Compound & Space group & Case & Theory & Remark & Result & observed \\
\hline
SnGeSi$_2$O$_8$ & No. 10 & - & GGA-PBE & - & electron band mass 0.28 m0 & - \\
Au$_2$O$_3$I & No. 166 & - & PET-OMAD-S (machine-learned potential) & - & atomic volume 16.9 Å³ per atom & - \\
tetragonal zirconia & - & under biaxial strain of +2.4% in the (001) plane & optB88-vdW & - & wavenumber of the lowest-lying optical phonon at the Brillouin zone centre (negative if imaginary) 18.57 cm⁻¹ & - \\
B3 silver bromide & - & under biaxial strain of +1% in the (001) plane & GGA-PBE & doubtful & static dielectric constant 7.6 & unstrained AgBr (Fm-3m): static permittivity = 12.5 (295 K) \\